Computed values

Task: estimate the PBEsol result for LaPbSbO6 in #149 (under biaxial strain of +2% in the (11-20) plane).
Answer: theoretical smallest direct gap 2.258 eV

Task: estimate the optB86b-vdW result for B5PAsSb3 in R3m (+1.5% biaxial strain in the (10-10) plane).
Answer: theoretical smallest direct gap 0.919 eV

Task: estimate the PBEsol result for Cu2HgSiSe4 in #121 (under biaxial strain of -4.5% in the (001) plane) (remark: doubtful: the gap is so narrow that the bands may be crossed or inverted).
Answer: theoretical smallest direct gap 0.132 eV

Task: estimate the PBE0 result for Li3YAs2 in #164.
Answer: theoretical smallest direct gap 2.397 eV

Q: What does rVV10 give for bismuth selenochloride (BiSeCl) in #186 (with the lattice vectors of BiSeBr)?
A: The theoretical smallest direct gap is 1.232 eV.

Task: estimate the r²SCAN result for Cd3In2GaAs3S3 in #8.
Answer: theoretical smallest direct gap 0.686 eV

Q: What does AM05 give for Ba2ScO3F in #129 (with the lattice vectors of Ba2YO3F)?
A: The theoretical smallest direct gap is 3.975 eV.

Q: What does HSE06 give for BeHgSi2P4 in #82?
A: The theoretical smallest direct gap is 2.149 eV and the hole mass (harmonic mean over directions) is 0.294 m_e.

Q: What does HSE06 give for Ca5Se4Te in I4/m?
A: The theoretical smallest direct gap is 3.326 eV, the hole mass (harmonic mean over directions) is 0.397 m_e, the shear modulus (Hill average) is 32.31 GPa, the Young's modulus (Hill average) is 79.10 GPa, the elastic constant C11 is 99.74 GPa and the elastic constant C12 is 25.29 GPa.

Task: estimate the HSE06 result for cadmium hafnate (CdHfO3) in #148.
Answer: theoretical smallest direct gap 4.750 eV

Experimentally, ZnS (6H, P63mc) at ambient pressure has a band gap of 3.84 eV.
Q: What does AM05 give for 6H-zinc sulphide (4.5 GPa)?
A: The theoretical smallest direct gap is 2.431 eV.

Q: What does B3LYP give for Hg2MgZn3S6 in Cm (+2.25% shear strain between [001] and [010])?
A: The theoretical smallest direct gap is 2.130 eV.

Task: estimate the DD-r2SCANH result for Na2TaBiO6 in #146 (under biaxial strain of +1.6% in the (0001) plane, other dimensions fixed).
Answer: theoretical smallest direct gap 3.235 eV

Experimentally, AlN (F-43m) has a smallest direct gap of 5.93 eV (film, spectroscopic ellipsometry).
Q: What does HSE06 give for AlN in R3m (+0.8% uniaxial strain along [0001])?
A: The theoretical smallest direct gap is 5.603 eV.

Task: estimate the B1WC result for TlCl2Br in #8 (3 GPa).
Answer: theoretical smallest direct gap 2.901 eV

Experiment gives unstrained SrTiO3 (perovskite, Pm-3m) a smallest direct gap of 3.75 eV (ellipsometry).
Task: estimate the HSE06 result for STO (SrTiO3) in #148 (under biaxial strain of +3% in the (10-10) plane).
Answer: theoretical smallest direct gap 5.280 eV

Task: estimate the WC result for LaPtSb in #216 (remark: doubtful: the gap is so narrow that the bands may be crossed or inverted).
Answer: theoretical smallest direct gap 0.047 eV

Task: estimate the PBEsol result for BiSeO in I4/mmm (-1% uniaxial strain along [001]).
Answer: theoretical smallest direct gap 0.509 eV

Q: What does AM05 give for K2CdSnS4 in #5 (-0.8% [010] uniaxial strain)?
A: The theoretical smallest direct gap is 1.999 eV.

Q: What does HSE06 give for LiScSn2O6 in #146 (+2.4% [0001] uniaxial strain)?
A: The theoretical smallest direct gap is 4.330 eV, the energy relative to the unstrained cell is 4.117 meV/atom and the uniaxial stress, positive in tension is 4.825 GPa.

Task: estimate the HSE06 result for titanium(IV) sulfide (TiS2) in #60.
Answer: theoretical smallest direct gap 1.157 eV

Task: estimate the rVV10 result for CaGe3S4 in Pm (-1.2% biaxial strain in the (010) plane).
Answer: theoretical smallest direct gap 0.765 eV

Q: What does evGW0@r2SCAN give for TiSn3S6Se2 in R-3m?
A: The theoretical smallest direct gap is 1.400 eV.

Experiment gives unstrained Ba2CdTeO6 (I4/m) a band gap of 3.3 eV (powder, diffuse reflectance).
Q: What does HSE06 give for Ba2CdTeO6 in R-3 (+3.6% biaxial strain in the (0001) plane, other dimensions held)?
A: The theoretical smallest direct gap is 2.446 eV.